Simulation summary

PBEsol+SOC gives Cu4IrPd3 (P4/mmm) a density of states within about 0.2 eV of the Fermi level of 0.963 states/eV per atom.

HSE predicts that B4TaW3 (Pmm2) has a density of states within about 0.2 eV of the Fermi level of 0.295 states/eV per atom.

r²SCAN predicts that PtZnZr4 (Cmmm) has a density of states within about 0.2 eV of the Fermi level of 0.692 states/eV per atom.

r²SCAN predicts that AsCaRu (P-6m2) has a density of states within about 0.2 eV of the Fermi level of 0.855 states/eV per atom, a Drude plasma energy (mean over directions) of 5.125 eV, a Drude plasma energy (in the basal plane) of 6.024 eV, a Drude plasma energy (along c) of 2.494 eV, a resistivity times mean free path, ρλ (mean over directions) of 10.15 10⁻¹⁶ Ω m² and a resistivity times mean free path, ρλ (in the basal plane) of 7.676 10⁻¹⁶ Ω m².

optB88-vdW predicts that TiMoS4 (R3m) (on the lattice of ZrMoS4) has a density of states within about 0.2 eV of the Fermi level of 0.453 states/eV per atom.

GGA-PBEsol gives Ti2RhPtSi2 (P-6m2) a density of states within about 0.2 eV of the Fermi level of 0.636 states/eV per atom, a shear modulus (Hill average) of 62.16 GPa, a Young's modulus (Hill average) of 169.1 GPa, an elastic constant C11 of 357.0 GPa, an elastic constant C12 of 178.8 GPa and an elastic constant C13 of 141.1 GPa.

HSE gives Mo2Ti3 (R-3m) a density of states within about 0.2 eV of the Fermi level of 0.680 states/eV per atom, a shear modulus (Hill average) of 67.41 GPa, a Young's modulus (Hill average) of 178.1 GPa, an elastic constant C11 of 259.2 GPa, an elastic constant C12 of 144.5 GPa and an elastic constant C13 of 101.1 GPa.

GGA-PBEsol predicts that PtSnZn (F-43m) (at the lattice parameters of MgPtSn) has a density of states within about 0.2 eV of the Fermi level of 0.410 states/eV per atom, a mean Fermi velocity of 10.16 10⁵ m/s, a Drude plasma energy (mean over directions) of 7.444 eV and a resistivity times mean free path, ρλ (mean over directions) of 9.339 10⁻¹⁶ Ω m².

PBEsol+SOC gives Co2W (Fd-3m) (at the lattice parameters of TaCo2) a density of states within about 0.2 eV of the Fermi level of 1.734 states/eV per atom, a largest spin moment on one atom of 0.784 μB and a largest orbital moment on one atom, in size of 0.072 μB.

r²SCAN+SOC predicts that AuSc2Zn (P4/mmm) has a density of states within about 0.2 eV of the Fermi level of 0.441 states/eV per atom and a mean Fermi velocity of 4.176 10⁵ m/s.

HISS gives Ag2In4Sc (P4/mmm) a density of states within about 0.2 eV of the Fermi level of 0.300 states/eV per atom.

r²SCAN gives CuLa2Ni2 (Immm) a density of states within about 0.2 eV of the Fermi level of 0.773 states/eV per atom, a Drude plasma energy (mean over directions) of 3.819 eV and a resistivity times mean free path, ρλ (mean over directions) of 13.28 10⁻¹⁶ Ω m².

AM05 predicts that CoSiTa (Cmcm) has a density of states within about 0.2 eV of the Fermi level of 0.612 states/eV per atom.

Experiment gives unstrained Na (Im-3m) a plasma energy of 5.91 eV (from optical plasma edge, core polarisation neglected) and a plasma energy of 5.7 eV (by fitting optical data). Experiment gives unstrained Na (bcc, Im-3m) a plasma energy of 5.71 eV (optical). GGA-PBEsol gives body-centered cubic Na (biaxially strained by -2.25% in the (111) plane) a density of states within about 0.2 eV of the Fermi level of 0.452 states/eV per atom, a mean Fermi velocity of 10.75 10⁵ m/s, a Drude plasma energy (mean over directions) of 6.109 eV, a Drude plasma energy (in the basal plane) of 6.114 eV, a Drude plasma energy (along c) of 6.100 eV and a resistivity times mean free path, ρλ (mean over directions) of 13.70 10⁻¹⁶ Ω m².

DFT-LDA predicts that AgAu4 (I4/mmm) has a density of states within about 0.2 eV of the Fermi level of 0.309 states/eV per atom.

HLE17 gives Co4Fe3Ge (P4/mmm) (under an applied pressure of 8 GPa) a density of states within about 0.2 eV of the Fermi level of 0.525 states/eV per atom, a spin polarisation near the Fermi level of -49.89 % and a largest spin moment on one atom of 2.971 μB.

rev-vdW-DF2 predicts that Ru3TaW (Cmcm) has a density of states within about 0.2 eV of the Fermi level of 0.720 states/eV per atom.

GGA-PBEsol predicts that Al4Co (R-3m) has a density of states within about 0.2 eV of the Fermi level of 0.485 states/eV per atom, a spin polarisation near the Fermi level of -15.76 % and a largest spin moment on one atom of 0.582 μB.

DFT-LDA predicts that CdCl6Nb2 (C2/m) has a density of states within about 0.2 eV of the Fermi level of 0.335 states/eV per atom.

SCAN gives TaTiNi2Ge4 (P4mm) (at 10 GPa) a density of states within about 0.2 eV of the Fermi level of 0.420 states/eV per atom, a spin polarisation near the Fermi level of -4.91 % and a largest spin moment on one atom of 0.455 μB.

r²SCAN gives AgGeNO (Pmmn) a density of states within about 0.2 eV of the Fermi level of 0.141 states/eV per atom.

r²SCAN gives AgBaPdSr (Amm2) (biaxially strained by -2% in the (001) plane) a density of states within about 0.2 eV of the Fermi level of 0.475 states/eV per atom, a mean Fermi velocity of 5.372 10⁵ m/s, an energy relative to the unstrained cell of 4.301 meV/atom and a mean in-plane stress, positive in tension of -1.110 GPa.

r²SCAN predicts that Al2CoCu (Pmc2_1) has a density of states within about 0.2 eV of the Fermi level of 0.395 states/eV per atom.

GGA-PBEsol predicts that ZnNbF6 (P312) (+0.8% biaxial strain in the (0001) plane) has a density of states within about 0.2 eV of the Fermi level of 1.560 states/eV per atom, an energy relative to the unstrained cell of 0.456 meV/atom and a mean in-plane stress, positive in tension of 0.495 GPa.

r²SCAN gives CuMgNbNi (F-43m) (at the lattice parameters of MgNbIrNi) a density of states within about 0.2 eV of the Fermi level of 0.479 states/eV per atom, a mean Fermi velocity of 2.838 10⁵ m/s, a largest spin moment on one atom of 0.000 μB, a Drude plasma energy (mean over directions) of 2.544 eV and a resistivity times mean free path, ρλ (mean over directions) of 24.32 10⁻¹⁶ Ω m².

GGA-PBEsol predicts that RuPd (P4/nmm) has a density of states within about 0.2 eV of the Fermi level of 1.014 states/eV per atom, a mean Fermi velocity of 4.633 10⁵ m/s, a Drude plasma energy (mean over directions) of 7.203 eV, a Drude plasma energy (in the basal plane) of 7.998 eV, a Drude plasma energy (along c) of 5.263 eV and a resistivity times mean free path, ρλ (mean over directions) of 5.238 10⁻¹⁶ Ω m².

optB86b-vdW predicts that AgAl3Ni2 (Cmmm) has a density of states within about 0.2 eV of the Fermi level of 0.306 states/eV per atom.

WC predicts that AlGa2PSb2 (P3m1) has a density of states within about 0.2 eV of the Fermi level of 0.044 states/eV per atom.

HSE predicts that NScSnTi (P-3m1) has a density of states within about 0.2 eV of the Fermi level of 0.331 states/eV per atom.

LAK predicts that Co2CuNb (Fm-3m) (remark: doubtful: a missing or small moment may come from starting with too little spin, or none) has a density of states within about 0.2 eV of the Fermi level of 0.333 states/eV per atom and a mean Fermi velocity of 2.934 10⁵ m/s.

mBEEF predicts that Y3Al (Pm-3m) has a density of states within about 0.2 eV of the Fermi level of 1.216 states/eV per atom and a mean Fermi velocity of 2.995 10⁵ m/s.

GGA-PBEsol gives ordered AlSb0.75As0.25 (R-3m) a density of states within about 0.2 eV of the Fermi level of 0.413 states/eV per atom, a shear modulus (Hill average) of 27.11 GPa, a Young's modulus (Hill average) of 72.22 GPa, an elastic constant C11 of 104.9 GPa, an elastic constant C12 of 49.24 GPa and an elastic constant C13 of 57.40 GPa.